crystal & symmetry & system & experiment & functional & remark & V/N [Å³ per atom] \\
\hline
CuGe$_2$Sb$_2$As & Cm, monoclinic & - & - & PET-OMat-S (machine-learned potential) & - & 26.6 \\
intermetallic PtIr$_2$Cu$_3$ & P$\bar{6}$m2, hexagonal & +2.25% (0001) biaxial strain & - & rev-vdW-DF2 & - & 13.9 \\
rubidium lithium hafnium fluoride RbLiHfF$_6$ & P312, trigonal & - & - & DFT-HSE06 & - & 17.4 \\
intermetallic ScTiAg$_4$Al$_2$ & P4/mmm, tetragonal & - & - & DFT-r2SCAN & - & 17.0 \\
calcium mercury phosphide Ca$_2$HgP$_2$ & I4/mmm, tetragonal & - & - & LAK & - & 27.9 \\
cesium vanadium iodide CsVI$_3$ & P6$_3$/mmc, hexagonal & - & volume 38.72 Å³/atom (diffraction) & DFT-PBEsol & not the ground state & 37.4 \\
ordered CuAlS$_{0.5}$Se$_{1.5}$ & C2, monoclinic & - & - & DFT (LDA) & - & 20.1 \\
ordered Zr$_{0.25}$Ti$_{0.75}$S$_2$ & R$\bar{3}$m, rhombohedral & - & - & rVV10 & - & 21.1 \\